Computed values

8H-carborundum (#186)
functional: LDA
electron effective mass: 0.38 electron masses
expt.: SiC (α, wurtzite, P63mc): electron mass 0.6 m_e

Ge5SiN8 (#166)
functional: RPBE
electron effective mass: 0.21 electron masses

Ta4Nb2N3 (#8)
functional: r2SCAN
volume: 13.4 Å³ per atom

InGaO3 (#8), +3% axial strain in the [001] direction
functional: MACE-MPA-0 (machine-learned potential)
volume: 12.5 Å³ per atom
expt.: unstrained InGaO3 (P63/mmc): volume 11.42 Å³/atom (diffraction)

Ru2AlO4 (#227)
functional: r2SCAN
remark: doubtful: it includes the strain energy of another functional's geometry
formation energy: -1.55 eV per atom

Ge3SiO8 (#5), +2% (001) biaxial strain, out-of-plane dimension fixed
functional: PET-MAD-S 1.6 (machine-learned potential)
energy relative to the unstrained cell: 1.825 meV/atom
mean in-plane stress, positive in tension: 0.989 GPa

tungstic oxide (#113), under biaxial strain of -0.75% in the (001) plane
functional: PBE
calculated band gap: 1.13 eV
expt.: unstrained WO3 (phase not stated): band gap 2.8 eV (indirect, approximate)

Hf2TiGeO8 (#3), uniaxial strain ∥ [001]: +1.5%, transverse dimensions constant
functional: PBEsol
remark: doubtful
hole mass (harmonic mean over directions): 2.432 m_e